GaCuFe (space group P4/nmm), (001) face; r2SCAN; surface energy: 1.53 J/m2
CsWCl6 (cesium hexachlorotungstate(V)) (space group C2/c); r2SCAN; density: 3.71 g/cm³; energy above competing phases: -14 meV/atom; cohesive energy: 3.49 eV/atom; vs measured: density 3.82 g/cm³ (single crystal)
Mg2HgCdSe4 (space group P-4m2), (118) surface; r2SCAN+rVV10; surface energy: 0.50 J/m2
In2Ag2SiSe6 (space group Cc); G0W0 with spin-orbit coupling; calculated band gap: 1.57 eV; vs measured: band gap 1.76 eV (100 K, optical absorption edge)
MnP-type molybdenum monoarsenide; r2SCAN; density: 8.72 g/cm³; energy above competing phases: 43 meV/atom; cohesive energy: 4.51 eV/atom; states at Fermi level: 0.51 per eV per atom
tetragonal Heusler SnFeRh2, (102) face; r2SCAN; work function: 4.42 eV
Tl3LaO6 (space group Ia-3), (111) surface; r2SCAN; ionization energy: 5.86 eV
Fe8Co3ZnO16 (space group Cm), neutral vacancy on the O sublattice (VO), O-rich growth conditions; r2SCAN+U; formation energy: 3.95 eV
AlKTe2 (space group C2/c), (110) face; r2SCAN+rVV10 (remark: perhaps lowered by a distortion); surface energy: 0.36 J/m2
GaPt6Ge (space group I-42m); r2SCAN; density: 18.02 g/cm³; energy above competing phases: 0 meV/atom; cohesive energy: 5.50 eV/atom; states at Fermi level: 0.55 per eV per atom
CuZn2GaS4 (space group I-42m); derived from a search for surface states (r2SCAN) (remark: may differ on a face or cut of like energy); share of the crystal's semilocal gap that the face keeps: 100 %
Cu7Li6 (space group R-3m); r2SCAN; density: 4.54 g/cm³; energy above competing phases: -5 meV/atom; cohesive energy: 2.86 eV/atom; states at Fermi level: 0.32 per eV per atom